DFT results

crystal  space group  system  functional  remark  calculated VBM–CBM gap [eV]  experiment
Bi2MnFeO6  P4/mmm  at 8 GPa  GGA-PBE  -  0.0  -
Mg3SeTe2  P3m1  (0001) in-plane biaxial strain of +0.5%  DFT-LDA  -  1.6  -
rock-salt AgF  Fm-3m  -  PBE+rVV10L  -  0.0  band gap = 2.8 eV (4.8 K)
RuFe2Ni  P4/mmm  +2% axial strain in the [001] direction  RPBE  -  0.0  -
ScCo3B2  P6/mmm  +1.5% biaxial strain in the (11-20) plane, other dimensions held  GGA-PBE  -  0.0  -
ScGe2SbTe5  P3m1  (0001) plane strained biaxially by +3%, remaining dimensions unchanged  rev-vdW-DF2  -  0.4  -
InBiS2  P-6m2  at a pressure of 1.5 GPa  GGA-PBEsol  -  0.0  -
BaPbSn2O6  P4/mmm  -  PBE0  -  3.5  -
ordered Ba0.5Sr0.5ZrO3  P4/mmm  (110) in-plane biaxial strain of -2.4%  GGA-PBE  -  3.1  -
Mg2ZnO3  P-3m1  -2% axial strain in the [0001] direction  HSE06@PBE  -  5.1  -
low cristobalite (silicon dioxide)  -  -  B3LYP  -  7.5  SiO2 (phase not stated): band gap = 8.8 eV (approximate value)
MgHg3S2Se2  Amm2  -  revPBE  doubtful: the gap is so narrow that the bands may be crossed or inverted  0.1  -
wurtzite AlN  P63mc  -  r2SCAN meta-GGA  -  4.9  band gap = 6.2 eV (wurtzite, 298 K)
GaAl2NAs2  Imm2  -  revTPSS  -  0.0  -
SnSc2Te4  R-3m  -  r2SCAN+rVV10  -  0.5  -
B3NPAs  P3m1  -  GGA-PBE  -  0.2  -
TaMo3S5Se3  P3m1  (0001) in-plane biaxial strain of +2%  rev-vdW-DF2  -  0.0  -
ordered In0.2Ga0.8P  R3m  at a pressure of 1 GPa  GGA-PBEsol  -  1.1  -
CdCl2-type nickel dichloride  -  (0001) in-plane biaxial strain of -3%  HSEsol  -  3.7  unstrained NiCl2 (R-3m): band gap = 4.7 eV (single crystal, 100 K, photoconductivity)
cubic PbTiO3  Pm-3m  started as Pmmm  mBJ  -  2.1  -
ordered In0.125Ga0.875Se0.875S0.125  P3m1  uniaxial strain ∥ [11-20]: +2%, transverse dimensions constant  PBE0@PBE  -  1.9  -
Au  Im-3m  -  rVV10  -  0.0  Au (Fm-3m): band gap = 0 eV (a metal, no gap)
kesterite copper zinc tin sulfide  -  -  GGA-PBE  doubtful: the gap is so narrow that the bands may be crossed or inverted  0.1  -
ordered Zr0.5Hf0.5GeSi  C2  fixed ZrTiGe2Si2 cell  GGA-PBEsol  -  0.0  -